DFT results

compound, symmetry, system, functional, volume [Å³/atom], experimental value
lithium lanthanum tungsten oxide LiLaW2O8, "I-4, no. 82", -, PET-OMAD-S (machine-learned potential), 13.5, -
simple cubic Ge, -, -, SCAN, 19.1, "Ge (Fd-3m): volume = 22.64 Å³/atom (298 K, diffraction)"
Sb2PAs, "P-4m2, no. 115", -, PBEsol, 27.7, -
Al2Ga2N3P, "Pm, no. 6", -, PBEsol, 12.9, -
MoSSe, "P6_3mc, no. 186", -, LDA, 18.0, -
rock-salt LaAs, "Fm-3m, no. 225", -1.2% biaxial strain in the (001) plane, r2SCAN, 29.2, unstrained LaAs (Fm-3m): volume = 29.09 Å³/atom (diffraction)
monoclinic Ga2O3, -, -, PBEsol, 10.6, "volume = 10.44 Å³/atom (273 K, diffraction)"
ordered Cd0.5Zn0.5Se, "P3m1, no. 156", -, PBEsol, 25.2, -
Fe4Co3Pt intermetallic, "Cmmm, no. 65", -, PBE, 12.2, -
barium strontium titanium oxide BaSrTi2O6, "Pm, no. 6", -1.5% uniaxial strain along [100], PET-OMAD-S (machine-learned potential), 12.2, -
ordered Si0.5Ge0.25Sn0.25, "P3m1, no. 156", -1.5% biaxial strain in the (0001) plane, r2SCAN, 23.4, -
Hf3V2N5, R-3m, -, SevenNet-0 (machine-learned potential), 10.6, -